Computed values

[PET-OMat-S (machine-learned potential)] Co2Al5 (100) in C2/m, film thickness 11.1 Å: E_surf = 1.37 J/m2
[DFT (PBEsol)] InCu3O2 in R-3m, neutral In vacancy, 24-atom cell: DOS within ~0.4 eV of EF = 0.160 states/eV per atom
[rVV10] SnGeSe2 in Pmc21: cell volume per atom = 26.9 Å^3/atom
[r2SCAN+rVV10] Ga2NAs, (11-20) film, film thickness ~7 Å, plane indexed on the ordered lattice: VBM depth below vacuum = 5.16 eV
[DFT (PBE)] Ba3Zn2As4 (010) in C2/m, film thickness 9.0 Å: E_surf = 0.60 J/m2
[DFT (r2SCAN)] Zn2HfSnO6 in R3, neutral Hf vacancy, supercell size: 40 atoms: total spin magnetic moment of the cell = 4 Bohr magnetons, maximum local spin moment = 0.488 Bohr magnetons
[SCAN] AgCuCd in Imma: DOS within ~0.4 eV of EF = 0.327 states/eV per atom
[DFT-LDA] CoP in Pnma, (100) surface, 5.0 Å film (remark: doubtful: it includes the strain energy of another functional's geometry): E_surf = 2.81 J/m2
[DFT (PBE)] Zn2SnSiO6 in R3: electron effective mass m* = 0.26 m0
[revTPSS] InAlAsSb in R3m, neutral antisite In on the As sublattice, supercell size: 28 atoms: DOS within ~0.4 eV of EF = 0.427 states/eV per atom
[DFT (PBE)] SnBiSbTe4, sheet: length of lattice vector a = 4.402 Å, vertical distance between the top and bottom atoms = 11.21 Å
[DFT (r2SCAN)] TaMoCN (11-20) in P-6m2, film thickness 7.3 Å: mean nearest-neighbour (NN) spacing = 2.061 Å, slab thickness between the outermost nuclei = 5.907 Å, min. internuclear distance = 1.995 Å
[DFT (PBE)] Co2NiCu (100) in I4/mmm, film thickness 3.4 Å: DOS within ~0.2 eV of EF = 1.126 states/eV per atom, spin polarisation in the vicinity of the Fermi level = -72.95 %, maximum local spin moment = 1.816 Bohr magnetons
[DFT (PBEsol)] CoAl (10-10) in R-3m, film thickness 4.6 Å: total magnetic moment per atom = 0.40 μB per atom
[DFT (PBE)] LaNbO4 in I41/a, (001) surface, 5.9 Å film: mean nearest-neighbour (NN) spacing = 1.950 Å, slab thickness between the outermost nuclei = 4.675 Å, min. internuclear distance = 1.830 Å
[DFT (PBE)] V2CN (110) in P4/mmm, film thickness 6.2 Å: mean nearest-neighbour (NN) spacing = 2.002 Å, slab thickness between the outermost nuclei = 4.358 Å, min. internuclear distance = 1.914 Å
[hybrid DFT (HSE06)] BiSb3Se4Te2 in Pm, sheet, 2-layer: VBM depth below vacuum = 5.43 eV
[PBE+D3(BJ)] WMoTe4 in Cm, sheet, 2-layer: mean nearest-neighbour (NN) spacing = 2.720 Å, vertical distance between the top and bottom atoms = 10.52 Å, average interlayer spacing = 6.884 Å
[DFT-LDA] TiNbB2 (010) in Amm2, film thickness 4.9 Å: work function = 3.77 eV
[PET-OMat-S (machine-learned potential)] rutile-type VF2 (001), film thickness 8.1 Å: E_surf = 1.03 J/m2
[DFT (PBE)] β-FeB in Pnma: total magnetic moment per atom = 0.57 μB per atom; vs expt.: saturation moment per atom 0.55 μB (beta-FeB type, 4 K, magnetometry)
[DFT (PBE)] AlInO3 (10-10) in P63/mmc, film thickness 11.4 Å: computed band gap = 1.19 eV
[HSE06@PBE] NaAg2SbS4 in I-42m, (100) surface, 12.1 Å film: computed band gap = 2.03 eV
[r2SCAN+rVV10] ZrTiN2I2 in Pmm2, sheet, 2-layer (remark: doubtful): VBM depth below vacuum = 5.60 eV
[DFT (r2SCAN)] LaPt5 in P6/mmm: DOS within ~0.4 eV of EF = 0.642 states/eV per atom
[DFT-LDA] 1T-Nb2CS2 in P-3m1, sheet, 2 layers: DOS within ~0.2 eV of EF = 0.259 states/eV per atom
[DFT (r2SCAN)] GeSiCSn (11-20) in P3m1, film thickness 3.7 Å: EA = 4.06 eV
[HSE06@PBE] K4HfCS6 (010) in Imm2, film thickness 17.0 Å: EA = 2.52 eV
[DFT (PBEsol)] AlGaN2 in P4/mmm: average high-frequency dielectric constant = 6.533; vs expt.: Al0.5Ga0.5N (alloy, P63mc): electronic permittivity 4.4 (film, in the basal plane, infrared ellipsometry)
[PBE+D3(BJ)] Cs5KTe2H2 in I4/mmm (remark: doubtful: the cell and its end members may not have kept one structure): energy relative to the composition-weighted average of K3TeH and Cs3TeH in their Pm-3m forms = 14.11 meV atom⁻¹
[DFT (PBEsol)] In2PAs in Pmn21, Se substituting for As, 1 in 8 (remark: doubtful): energy of substitution = -0.22 eV
[DFT (PBE)] MgHfSi2O7 in C2, Al dopant on a Si site, substituted fraction x = 1/6: length of lattice vector a = 6.465 Å, lattice parameter b = 8.627 Å, c-axis length = 4.846 Å, mean distance between the dopant and its 4 nearest neighbours = 1.788 Å, ΔV/V (per-atom volumes) = 1.275 %